Calculated properties

formula & symmetry & case & theory & remark & result & lab value \\
\hline
magnesium hexafluorotitanate & R$\bar{3}$ & - & DFT (PBEsol) & - & theoretical VBM–CBM gap 4.72 eV & - \\
magnesium zinc telluride MgZn$_3$Te$_4$ & P$\bar{4}$3m & -3% biaxial strain in the (110) plane & r2SCAN meta-GGA & without LO-TO splitting & highest-frequency Γ mode without LO–TO splitting 282 cm-1 & - \\
CsScSeTe & R3m & - & MS-B86bl & - & theoretical VBM–CBM gap 1.31 eV & - \\
cadmium copper oxide CdCu$_4$O$_5$ & I$\bar{4}$m2 & - & mTASK & - & mean density of states in a window of roughly ±0.2 eV centred on E$_F$ 0.927 states/eV per atom & - \\
HO$_2$PbV & P4/mmm & - & SevenNet-l3i5 (machine-learned potential) & not the ground state; doubtful: it relaxed to a cell whose proportions differ from the given one's by over 8% & single-crystal elastic constant C11 144.2 GPa; single-crystal elastic constant C12 172.5 GPa; single-crystal elastic constant C13 53.22 GPa; single-crystal elastic constant C33 149.4 GPa; single-crystal elastic constant C44 26.93 GPa & - \\
AlAsIn$_2$P$_2$ & P3m1 & -4.5% biaxial strain in the (0001) plane, other dimensions held & r2SCAN meta-GGA & - & E(ε) − E(0) 60.46 meV per atom; average in-plane stress (tensile positive) -9.531 GPa & - \\
Ag$_2$Cu$_3$Al$_2$ intermetallic & C2/m & -2% uniaxial strain along [001] & vdW-DF & - & atomic volume 15.3 Å³ per atom & - \\
HfTaGaC & P-3m1 & -0.5% biaxial strain in the (11-20) plane & HSE06 hybrid DFT & - & mean density of states in a window of roughly ±0.2 eV centred on E$_F$ 0.239 states/eV per atom; E(ε) − E(0) 0.892 meV per atom; average in-plane stress (tensile positive) -1.937 GPa & - \\
C$_6$Ge$_3$Si & Cm & - & HSE06 hybrid DFT & doubtful: two programs disagree under PBEsol & theoretical VBM–CBM gap 1.26 eV & - \\
BeCu2SnTe4 & I-4 & -1.6% uniaxial strain along [100] & MACE-MPA-0 (machine-learned potential) & - & frequency of the lowest Γ-point optical mode (negative values denote imaginary frequencies) 59.23 cm-1 & - \\
silver barium iridium hydride AgBaIrH$_6$ & F$\bar{4}$3m & - & TASK & - & electron effective mass m* 0.74 m0 & - \\
CoPt3Ni4 & P4/mmm & - & MACE-MPA-0 (machine-learned potential) & - & isotropic shear modulus μ (Hill approximation) 86.77 GPa; Hill-averaged Young's modulus 230.0 GPa; single-crystal elastic constant C11 371.6 GPa; single-crystal elastic constant C12 125.5 GPa; single-crystal elastic constant C13 181.8 GPa; single-crystal elastic constant C33 263.9 GPa & - \\
tantalum phosphide & I4$_1$md & -0.8% uniaxial strain along [110] & SG4 & without LO-TO splitting & highest-frequency Γ mode without LO–TO splitting 412 cm-1 & unstrained TaP (I41md): highest zone-centre phonon 411 cm⁻¹ (single crystal, Raman at room temperature) \\
NbRh$_3$Al$_2$ intermetallic & P4/mmm & - & DFT (PBEsol) & - & bulk modulus K 225 GPa & - \\
cubic barium metaplumbate & Pm$\bar{3}$m & - & CHGNet 0.3.0 (machine-learned potential) & - & atomic volume 16.6 Å³ per atom & BaPbO3 (C2/m): volume 15.47 Å³/atom (diffraction) \\
CuAl2-type CuIn$_2$ & I4/mcm & - & SCAN & - & mean density of states in a window of roughly ±0.2 eV centred on E$_F$ 0.354 states/eV per atom & - \\
rubidium potassium mercury telluride RbKHgTe & F$\bar{4}$3m & - & DFT (PBEsol) & - & theoretical VBM–CBM gap 1.86 eV & - \\
BaSSe$_2$ & Cc & - & DFT (PBEsol) & - & lattice parameter a 10.86 Å; cell length b 5.945 Å; length of lattice vector c 7.898 Å; density ρ 4.430 g/cm^3; mean nearest-neighbour (NN) spacing 2.519 Å; interaxial angle β in the conventional cell 105.8 ° & - \\
scandium aluminate & R32 & - & DFT (PBEsol) & - & atomic volume 10.0 Å³ per atom & ScAlO3 (Pnma): volume 9.30 Å³/atom (283 K, diffraction) \\
Mo$_2$IrRh intermetallic & P4/mmm & - & AM05 & - & frequency of the lowest Γ-point optical mode (negative values denote imaginary frequencies) 126.1 cm-1 & - \\
yttrium zirconium arsenide Y$_2$ZrAs$_3$ & I4/mmm & - & r2SCAN meta-GGA & doubtful & formation energy from the elements -1.63 eV per atom & - \\
platinum dioxide & R$\bar{3}$m & - & HSE06+D3 & - & atomic volume 12.0 Å³ per atom & - \\
Zr2AgAl2 & P4/mbm & - & EAM (force field) & doubtful: it relaxed to a cell whose proportions differ from the given one's by over 8% & single-crystal elastic constant C11 88.76 GPa; single-crystal elastic constant C12 94.36 GPa; single-crystal elastic constant C13 98.28 GPa; single-crystal elastic constant C33 114.0 GPa; single-crystal elastic constant C44 40.89 GPa & - \\
Zr2Ru3PtSi3 & Amm2 & - & HSE12 & - & theoretical VBM–CBM gap 0.00 eV & - \\